First-principles data

Q: What does PBEsol give for GaBSb$_{2}$ (space group P$\bar{4}$m2)?
A: The lowest optical phonon at the zone centre (negative if imaginary) is 70.00 cm⁻¹.

When Mg0.25Zn0.75O (alloy, P63mc) is measured, the band gap is 3.83 eV (film, optical absorption).
Q: What does PBEsol give for ordered Mg$_{0.25}$Zn$_{0.75}$O (space group Pm) (+2.25% shear strain between [001] and [100])?
A: The calculated smallest direct gap is 1.217 eV.

Task: estimate the PBEsol result for K5CuSe3 (space group P-62m) (remark: doubtful).
Answer: hole mass (harmonic mean over directions) 6.576 m_e

Q: What does HSE06@PBE give for ordered In$_{1.5}$Al$_{0.5}$O$_{3}$ (space group R3) (+1.6% biaxial strain in the (0001) plane, other dimensions held)?
A: The calculated band gap is 2.80 eV.